r2SCAN+SOC gives L12 CrNi₃ (Pm3̄m) an electronic DOS in a window of about ±0.2 eV centered on the Fermi energy of 1.079 states/eV per atom, a maximum spin magnetic moment on a single atom of 2.801 μB and a maximum magnitude of the site-projected orbital moment of 0.026 μB.

r²SCAN predicts that ordered In₀.₅Ga₀.₅As₀.₇₅Sb₀.₂₅ (P3m1) (at 0.5 GPa) has an atomic volume of 27.0 Å³ per atom.

SevenNet-0 (machine-learned potential) gives VPSe (Immm) (remark: without LO-TO splitting) an ω_max(Γ) of 326 cm^-1.

When Bi4Te3 (R-3m) at ambient pressure is measured, the volume is 34.22 Å³/atom (diffraction). rVV10 gives pilsenite (Bi₄Te₃) (at 1.5 GPa) an atomic volume of 35.1 Å³ per atom.

SevenNet-l3i5 (machine-learned potential) gives BaPbF₄ (P4/mmm) a lowest ω_opt(Γ) (< 0 if imaginary) of 19.49 cm^-1.

PBEsol gives CoIn₂Cu (P4/mmm) (remark: not the ground state) a magnetic moment of 0.16 μB/atom.

Experiment gives ZnTe (F-43m) a volume of 28.22 Å³/atom (diffraction). PET-OMAD-S+D3(BJ) (machine-learned potential) gives cubic zinc telluride an atomic volume of 27.0 Å³ per atom.

PBEsol gives W₄AlC₂As (P6̄m2) (remark: doubtful: the cell is unstable against strain in DFT) an elastic stiffness c11 of 346.3 GPa, an elastic stiffness c12 of 110.6 GPa, an elastic stiffness c13 of 196.9 GPa, an elastic stiffness c33 of 379.3 GPa and an elastic stiffness c44 of -151.7 GPa.